{"compound": "Cu3Co4", "space_group": "No. 156", "system": "under +4.5% shear between [1-100] and [11-20]", "method": "GGA-PBE", "N(E) within ~0.4 eV of E_F [states/eV per atom]": 0.771, "spin polarisation in the vicinity of the Fermi level [%]": -52.69, "maximum atom-resolved spin moment [Bohr magnetons]": 1.592}
{"compound": "WTaSe4", "space_group": "No. 187", "system": "+1% [11-20] uniaxial strain", "method": "optB88-vdW", "N(E) within ~0.2 eV of E_F [states/eV per atom]": 0.437}
{"compound": "CuCoTi2", "space_group": "No. 123", "method": "GGA-PBEsol", "atomic volume [Å3/atom]": 13.3}
{"compound": "AlB3N4", "space_group": "No. 160", "system": "under an applied pressure of 4.5 GPa", "method": "PBE+D3", "direction-averaged hole mass m_h (harmonic mean) [m0]": 0.958}
{"compound": "CsCu2Br3", "space_group": "Cmcm", "system": "+1% uniaxial strain along [010], other dimensions held", "method": "PBE+D3(BJ)", "effective mass of electrons [m0]": 0.33}
{"compound": "HfSiO4", "space_group": "C2", "system": "at 4 GPa", "method": "PW91", "effective mass of electrons [m0]": 0.86}
{"compound": "RuSn2", "space_group": "P42/mnm", "method": "RPBE", "remark": "without LO-TO splitting", "ω_max(Γ) [cm⁻¹]": 236}
{"compound": "CdPt2Sr2", "space_group": "No. 71", "system": "under +6.75% shear between [100] and [010]", "method": "r²SCAN", "N(E) within ~0.2 eV of E_F [states/eV per atom]": 0.422, "energy difference ΔE with respect to the unstrained lattice [meV per atom]": 13.22, "shear component of the stress tensor [GPa]": 2.522}
{"compound": "CdBeSeTe", "space_group": "No. 156", "method": "GGA-PBEsol", "G_H [GPa]": 23.76, "Hill Young's modulus E_H [GPa]": 62.21, "elastic stiffness coefficient c11 [GPa]": 82.78, "elastic stiffness coefficient c12 [GPa]": 36.89, "elastic stiffness coefficient c13 [GPa]": 33.25}
{"compound": "Ni3PtCo3Fe", "space_group": "No. 25", "system": "-1.2% [010] uniaxial strain", "method": "MACE-MPA-0 (machine-learned potential)", "atomic volume [Å3/atom]": 11.8}
{"compound": "Ti3SrBa2O9", "space_group": "No. 99", "system": "(001) plane strained biaxially by +1.6%, remaining dimensions unchanged", "method": "DFT-LDA", "mean nearest-neighbor separation [Å]": 2.101, "shortest center-to-vertex distance in the O coordination polyhedron [Å]": 1.851, "longest O–X distance (X = first-shell neighbor) [Å]": 2.074}
{"compound": "HfMgAs2", "space_group": "No. 166", "method": "PET-OMAD-S (machine-learned potential)", "G_H [GPa]": 41.05, "Hill Young's modulus E_H [GPa]": 104.9, "elastic stiffness coefficient c11 [GPa]": 140.3, "elastic stiffness coefficient c12 [GPa]": 41.10, "elastic stiffness coefficient c13 [GPa]": 55.37, "elastic stiffness coefficient c33 [GPa]": 121.5}
{"compound": "Nb2Ta2AsP3", "space_group": "No. 25", "system": "-2.4% [100] uniaxial strain", "method": "GGA-PBEsol", "remark": "doubtful: the k-mesh, or the interpolation on it, may be too coarse", "N(E) within ~0.2 eV of E_F [states/eV per atom]": 0.123}
{"compound": "β′-ZnAg", "space_group": "No. 221", "method": "GGA-PBEsol", "Poisson's ratio (Voigt–Reuss–Hill average)": 0.388}
{"compound": "cubic perovskite YAlO3", "space_group": "Pm-3m", "system": "at 10 GPa", "method": "GGA-PBE", "remark": "without LO-TO splitting", "ω_max(Γ) [cm⁻¹]": 823}
{"compound": "RuZrBa2O6", "space_group": "No. 225", "system": "under an applied pressure of 1.5 GPa", "method": "GGA-PBEsol", "density [g/cm3]": 6.992, "mean nearest-neighbor separation [Å]": 2.169, "avg. NN distance at the Ba site (12 neighbors) [Å]": 2.870}
{"compound": "tetragonal TiBaO3", "space_group": "No. 99", "system": "+1% [100] uniaxial strain", "method": "DFT-LDA", "atomic volume [Å3/atom]": 12.4, "experimental value": "unstrained TiBaO3 (P4mm): volume = 12.86 Å³/atom (diffraction)"}
{"compound": "SrSi2", "space_group": "No. 212", "method": "GGA-PBE", "cell parameter a [Å]": 6.565, "density [g/cm3]": 3.376, "mean nearest-neighbor separation [Å]": 2.692, "experimental value": "a = 6.535 Å (SrSi2 type, cubic), density = 3.35 g/cm³ (cubic)"}
{"compound": "Mn2Cu5O6", "space_group": "P-31m", "method": "PBE+U", "atomic volume [Å3/atom]": 11.1}
{"compound": "Ga2Se2Te", "space_group": "R-3m", "method": "DFT-LDA", "remark": "without LO-TO splitting", "ω_max(Γ) [cm⁻¹]": 230}
{"compound": "TiSeTe", "system": "two-dimensional (2D) nanosheet", "method": "r²SCAN", "CBM depth below vacuum [eV]": 5.28}
{"compound": "InGaN2", "space_group": "P4/mmm", "method": "GFN1-xTB (tight binding)", "atomic volume [Å3/atom]": 12.6}
{"compound": "TaScBa2O6", "space_group": "No. 123", "method": "HSE", "calculated E_gap [eV]": 2.44, "experimental value": "TaScBa2O6 (Fm-3m): band gap = 4.66 eV (powder, diffuse reflectance)"}
{"compound": "α-Li2O", "system": "(111) in-plane biaxial strain of +2%", "method": "LAK", "energy difference ΔE with respect to the unstrained lattice [meV per atom]": 1.870, "average in-plane normal stress (+ tensile, − compressive) [GPa]": 3.154}
{"compound": "ZrN", "space_group": "No. 194", "system": "(0001) in-plane biaxial strain of +1.5%", "method": "r²SCAN", "min. optical phonon freq. at Γ (imag. as negative) [cm⁻¹]": 168.3}
{"compound": "ZrGeSi2O8", "space_group": "No. 5", "system": "(100) plane strained biaxially by -4.5%, remaining dimensions unchanged", "method": "GGA-PBEsol", "calculated minimum direct band gap [eV]": 4.458}
{"compound": "Cd3B2Sn3C2", "space_group": "No. 187", "method": "SCAN", "remark": "doubtful", "N(E) within ~0.2 eV of E_F [states/eV per atom]": 0.219}
{"compound": "ZrHf3", "space_group": "No. 25", "system": "(010) in-plane biaxial strain of +1.2%", "method": "GGA-PBEsol", "cell parameter a [Å]": 3.207, "b-axis length [Å]": 4.980, "unit-cell edge length c [Å]": 5.548, "density [g/cm3]": 11.74, "mean nearest-neighbor separation [Å]": 3.100, "shortest center-to-vertex distance in the Hf coordination polyhedron [Å]": 3.097}
{"compound": "Al2NiTi", "space_group": "No. 31", "method": "GGA-PBEsol", "atomic volume [Å3/atom]": 14.0}
{"compound": "NaO", "space_group": "No. 131", "method": "GGA-PBEsol", "remark": "doubtful: the k-mesh, or the interpolation on it, may be too coarse", "N(E) within ~0.2 eV of E_F [states/eV per atom]": 0.713, "mean carrier speed at the Fermi energy [10⁵ m/s]": 2.295}
{"compound": "MoTiSe4", "space_group": "No. 187", "system": "+1.5% [0001] uniaxial strain", "method": "PBE+D3(BJ)", "mean transverse normal strain [%]": -0.095}
{"compound": "MoTiN2", "space_group": "No. 123", "method": "r²SCAN", "atomic volume [Å3/atom]": 9.8}